DFT results

| Crystal | Space group | Case | lab value | Method | Result |
|---|---|---|---|---|---|
| Mg2Cd3Se5 | I-4m2 | neutral Cd vacancy, Cd-rich | - | r²SCAN+rVV10 | formation energy 4.0 eV |
| zinc-blende GeSi | - | - | - | r²SCAN+rVV10 | D<sub>calc</sub> 3.95 g/cm^3; E<sub>compound</sub> − E<sub>competing</sub> phases 13 meV/atom; E<sub>coh</sub> 4.43 eV per atom |
| Co<sub>3</sub>Mn<sub>2</sub>Ge | P-3m1 | - | - | r²SCAN | K<sub>0</sub> 209 GPa |
| Al<sub>9</sub>ZrTb<sub>2</sub> | P4/mmm | (112) facet | - | r²SCAN | surface energy 1.4 J m-2 |
| Sn<sub>2</sub>Gd<sub>2</sub>O<sub>7</sub> | Fd-3m | - | band gap 4.9 eV (experimental value quoted from Pei et al.) | HSE06 | calculated E<sub>gap</sub> 4.5 eV |
| TiGeSb | P4/nmm | (001) facet | - | r²SCAN | H adsorption energy (r2SCAN) -0.09 eV; N adsorption energy (r2SCAN) -0.24 eV; r2SCAN-calculated ΔΔE_ads(H − N) 0.145 eV |
| Al<sub>2</sub>Co<sub>3</sub>Si | P4/mmm | compare: elements | - | LDA | volume in the local-density approximation 10.65 A^3/atom; LDA-calculated formation enthalpy ΔH<sub>f</sub> at 0 K -0.679 eV per atom; LDA max. site moment 0.31 Bohr magnetons |
| N<sub>2</sub>S<sub>3</sub>O<sub>5</sub> | P2<sub>1</sub>/c | (101) facet | - | r²SCAN+rVV10 | surface energy 0.2 J m-2 |
| PdMg<sub>4</sub>Y | Pmma | - | - | r²SCAN+rVV10 | magnetic moment per atom 0.0 μ_B/atom |
| Nb<sub>8</sub>In<sub>7</sub>LiF<sub>48</sub> | R-3 | - | - | r²SCAN | magnetic moment per atom 0.0 μ_B/atom |
| Mn<sub>2</sub>Sb<sub>3</sub>O<sub>6</sub>Br | P2/c | - | - | r²SCAN+U+rVV10 | magnetic moment per atom 0.0 μ_B/atom |
| HgBiSb | C2/m | - | - | HSE06 with spin-orbit coupling | calculated E<sub>gap</sub> 0.0 eV |